| Formula | Space group | Case | Method | Remark | Calculated band gap [eV] | lab value |
|---|---|---|---|---|---|---|
| Mg₃NbAu₄ | P4/mmm | +2% (001) biaxial strain, out-of-plane dimension fixed | hybrid DFT (HSE06) | - | 0.00 | - |
| Rb₃K₂AuSb₂ | R-3m | - | hybrid DFT (HSE06) | - | 1.39 | - |
| Ga₂Si₄O₁₁ | P-1 | at the lattice parameters of Al₂Si₄O₁₁ | HSE06+D3 | - | 5.73 | - |
| HfTi₂Ga₄ | Immm | 4 GPa | DFT (r2SCAN) | - | 0.00 | - |
| Sr₄Sb₂S | I4/mmm | - | DFT-PBEsol | - | 0.77 | - |
| Zr₂PtNiSi₄ | Cmc2₁ | +1.5% (001) biaxial strain | DFT-PBEsol | - | 0.00 | - |
| L12 Ni₃Si | - | -1% (110) biaxial strain | DFT-PBEsol | - | 0.00 | unstrained Ni3Si (Pm-3m): band gap 0 eV (metallic, no gap) |
| Co2NiMoO6 | R3 | - | hybrid DFT (HSE06) | doubtful | 1.14 | - |
| SnPb₄S₂Te₃ | I4mm | -0.8% (001) biaxial strain | hybrid DFT (HSE06) | - | 0.26 | - |
| HfFe₂Al | Fm-3m | +2% axial strain along [110] at fixed cross-section | DFT-PBEsol | - | 0.00 | - |
| Au₆In₂Sn | C2/m | - | DFT (LDA) | - | 0.00 | - |
| ordered Ga₀.₅Al₁.₅NSb | Pm | - | r2SCAN+rVV10 | - | 0.00 | - |
| Cd₃Be₂STe₄ | Cm | - | PBEsol+D3(BJ) | - | 1.07 | - |
| hexagonal BN | - | under uniaxial strain of +1.5% in the [1-100] direction | LDA (VWN) | - | 3.31 | unstrained BN (hexagonal, P63/mmc): band gap 6.4 eV (approximate) |
| Ti₂P₂O₉ | P2₁/c | under uniaxial strain of -1.6% in the [010] direction | DD-RSH-CAM | - | 7.46 | - |
| Co₃RuNi₄Si₄ | P-1 | - | DFT (r2SCAN) | - | 0.00 | - |
| SrCoAlO₆ | P-31c | at the lattice parameters of SrCoGaO₆ | hybrid DFT (HSE06) | - | 0.00 | - |
| HgI | I4/mmm | 2 GPa | DFT (LDA) | - | 0.98 | HgI (I4/mmm): band gap 2.37 eV (at 300 K, by optical absorption, on a single crystal) |
| TaAgCu | P4/nmm | - | vdW-DF3-opt2 | - | 0.00 | - |
| C26H16O2 | P21/c | at 1.5 GPa | rVV10 | - | 1.65 | - |
| stannite CuMn₂InSe₄ | - | under uniaxial strain of -1% in the [110] direction | PBEsol+DMFT | - | 1.00 | - |
| ordered GeS₀.₅Se₁.₅ | Pm | - | DFT (r2SCAN) | doubtful: the gap is so narrow that the bands may be crossed or inverted | 0.08 | - |
| BeCd₆Te₇ | R3 | - | hybrid DFT (HSE06) | - | 1.79 | - |
| Ca₈Ni₃Pt | Pm | under uniaxial strain of -1.6% in the [001] direction | hybrid DFT (HSE06) | - | 0.00 | - |
| NiO | R-3m | +0.75% uniaxial strain along [1-100] | DFT (r2SCAN) | - | 2.29 | unstrained NiO (R-3m): band gap 4.0 eV (powder, O K-edge x-ray emission and absorption) |
| Hf3SSeTe4 | P3m1 | at 8 GPa | HSE06+D3(BJ) | - | 0.00 | - |
| SbNO2F6 | Cmmm | - | r2SCAN+D3(BJ) | - | 4.05 | - |
| Ca₃YPt₄ | I4/mmm | +1.5% axial strain along [001] at fixed cross-section | AM05 | - | 0.00 | - |
| EuSe₂ | P4/nmm | - | PBEsol+SOC | - | 0.00 | - |
| ordered Rb₀.₅K₂Li₀.₅As | R-3m | - | r2SCAN0 | - | 1.93 | - |
| ordered MgSe₀.₈Te₀.₂ | R3m | - | PBEsol0 | - | 2.95 | - |
| Nb₃TeI₇ | P3m1 | +1.6% axial strain along [11-20] at fixed cross-section | r2SCANh | - | 1.18 | - |